DFT results

Q: What does LDA (VWN) give for LaCu₂Ge₂ (I4/mmm)?
A: The calculated E_g is 0.00 eV.

Task: estimate the HSE result for Ba₂ZrSnO₆ (P4/mmm) (under uniaxial strain of +2% in the [110] direction).
Answer: calculated E_g 4.90 eV
Experimentally, unstrained BaZr0.5Sn0.5O3 (alloy, Pm-3m) has a band gap of 4.2 eV (UV-vis diffuse reflectance at room temperature).

Q: What does PW91 give for Ca₂Sb (I4/mmm) (keeping the La₂Sb lattice)?
A: The calculated E_g is 0.00 eV.

Q: What does SCAN give for MnCoSn (P6₃/mmc)?
A: The calculated E_g is 0.00 eV.

Q: What does GW (G0W0 from PBE) give for cubic LaAlO3 (Pm-3m) (+1.6% uniaxial strain along [111], other dimensions held)?
A: The calculated E_g is 4.67 eV.
As measured, unstrained LaAlO3 (perovskite) has a band gap of 5.6 eV (d-state bandgap).

Task: estimate the GGA-PBE result for Ge₂Bi₂Te₅ (Cm) (remark: doubtful: the k-points may have missed a band edge, or a crossing of bands).
Answer: calculated E_g 0.31 eV

Q: What does r²SCAN give for Ag2GaAlS4 (I-4) (+1.6% biaxial strain in the (001) plane)?
A: The calculated E_g is 1.97 eV.

Task: estimate the GGA-PBEsol result for NiAs-type BaO (P6₃/mmc).
Answer: calculated E_g 2.43 eV
Experiment gives BaO (Fm-3m) a band gap of 4.2 eV (single crystal).